Computed values

LiPN2 (I-42d), (110) surface, 9.7 Å film by r²SCAN -> ionization energy 6.4 eV
Ni3S4 (Fd-3m), neutral S vacancy, 28-atom cell, Ni-rich by r²SCAN -> defect formation energy 0.6 eV
Sb2SeTe2 (R3m), sheet, 2 layers by PBE+D3(BJ) (remark: doubtful) -> electron affinity 4.9 eV
orthorhombic CsPbBr3 (Pnma), (010) surface, 6.8 Å film by GGA-PBE -> electron affinity 2.4 eV
Ni3Fe2 (C2/m) by GGA-PBEsol -> lattice constant a 8.199 Å, lattice constant b 2.472 Å, lattice constant c 6.070 Å, density 8.916 g/cm³, mean distance to the nearest neighbour 2.448 Å, β of the conventional cell 119.4 °
ZnLaPO (P4/nmm), neutral O monovacancy, -2.4% biaxial epitaxial strain on (001) (ordered-phase indexing), 32-atom simulation cell, elemental phases as reference by MACE-MPA-0+D3(BJ) (machine-learned potential) -> defect formation energy 5.8 eV
MoW2Ta (C2/c), (001) facet, 6.8 Å thick by GGA-PBEsol -> surface energy 3.4 J/m2
Nb3TaSe8 (P3m1) by LDA (remark: doubtful) -> density of states within about 0.4 eV of the Fermi level 0.700 states/eV per atom
La2OS2 (Pnma) by GGA-PBEsol -> volume 22 Å³/atom
Mo2W2Ta (I4/mmm) by GGA-PBE -> energy of formation -0.1 eV/atom
MnB2 (manganese diboride) (P6/mmm), neutral O interstitial, 24-atom host supercell, Mn-rich regime by GGA-PBEsol -> defect formation energy 3.2 eV
ZrAlN2 (P-3m1), (10-10) surface, 5.2 Å film by GGA-PBE -> density of states within about 0.2 eV of the Fermi level 0.503 states/eV per atom
hcp Mg (P63/mmc) by GGA-PBE (remark: doubtful) -> mean Fermi velocity 9.207 10⁵ m/s
YAuSn (P63mc), neutral Au vacancy, 36-atom cell, from the pure elements by r²SCAN -> defect formation energy 1.6 eV
CuCoSi4 (R-3m), (11-20) facet, 7.7 Å thick by GGA-PBEsol -> work function 4.6 eV
Zn2CaP2 (P-3m1), (11-20) facet, 6.0 Å thick by r²SCAN -> ionization energy 4.4 eV; vs lab value: Zn2CaP2 (P-3m1): ionisation energy = 5 eV (powder, photoelectron yield spectroscopy)
SiGe (Fmmm) by MACE-MPA-0 (machine-learned potential) -> volume 17 Å³/atom
full-Heusler SnMnNi2, (110) facet, 4.2 Å thick by GGA-PBEsol -> work function 4.4 eV
gray selenium (Se) by GGA-PBEsol -> lattice constant a 4.031 Å, lattice constant c 5.132 Å; vs lab value: a = 4.36, c = 4.96 Å (γ)
Pt2Mo-type Ni2V, (001) facet, 11.3 Å thick by LDA (remark: doubtful: it includes the strain energy of another functional's geometry) -> surface energy 3.3 J/m2
TiSiN2O (P21) by RPBE (remark: doubtful: it includes the strain energy of another functional's geometry) -> energy of formation -1.5 eV/atom
SnGe4CSi14 (P1) by GGA-PBE -> volume 20 Å³/atom
TaRhO4 (I4_1md) by LDA (remark: doubtful: it includes the strain energy of another functional's geometry) -> energy of formation -2.4 eV/atom
γ-InSe (R3m), Sn substituting for In (site 2 of 2), 1 in 14 by PBE+D3(BJ) -> lattice constant a 4.052 Å, lattice constant c 24.92 Å, mean distance from the doped site to its 4 nearest neighbours 2.785 Å, change in volume per atom 0.751 %